First-principles data

PBE gives O replacing C (O$_{\mathrm{C}}$) in Zr$_{2}$CN (R$\bar{3}$m, No. 166) (on 1 of 7 sublattice sites) (remark: doubtful: it includes the strain energy of another functional's geometry) an energy of substitution of -3.43 eV.
PBE predicts that the (001) surface of PdSi (P2$_{1}$3, No. 198) (film 4.9 angstroms in thickness) has a surface energy γ of 0.58 J/m^2.
PBE+D3(BJ) gives a 2D sheet of Al$_{2}$SeS (R3m, No. 160) (thickness 1 layer) an average nearest-neighbor distance ⟨d$_{NN}$⟩ of 2.384 Å, a separation of the outermost nuclei along the surface normal of 4.819 Å and an a-axis length of 3.639 Å.
PBEsol predicts that a film, in (001) orientation, of Ta$_{3}$Ge$_{2}$Si$_{4}$ (film thickness ca. 13 Å, {0001} surface in the underlying hexagonal setting, Sn substitution at the outermost Si positions) has an average nearest-neighbor distance ⟨d$_{NN}$⟩ of 2.610 Å, a separation of the outermost nuclei along the surface normal of 12.09 Å and a distance from a substituted site to the nearest host atom in the film of 2.835 Å.
AM05 gives the (100) surface of Co2CSe (Pmn21) (5.6 Å film) a vacuum work function of 4.88 eV.
Measurements on ZrSe2 (P-3m1) find an electron affinity of 5.02 eV ((001) face, photoemission threshold minus known band gap). PBE predicts that the (100) surface of ZrSe$_{2}$ (Pca2$_{1}$, No. 29) (film 6.7 angstroms in thickness) has an electron affinity χ of 3.34 eV.
PBEsol predicts that the (11$\bar{2}$0) surface of FeSe (P6$_{3}$/mmc, No. 194) (film 3.7 angstroms in thickness) has an average DOS within approximately ±0.4 eV of the Fermi level of 1.253 states/eV per atom, a spin polarization near the Fermi level of -41.96 % and a maximum atom-resolved spin moment of 0.982 μB.
PET-OMat-S (machine-learned potential) gives the (11$\bar{2}$0) surface of Si$_{2}$CGe (P3m1, No. 156) (film 3.5 angstroms in thickness) a surface energy γ of 0.39 J/m^2.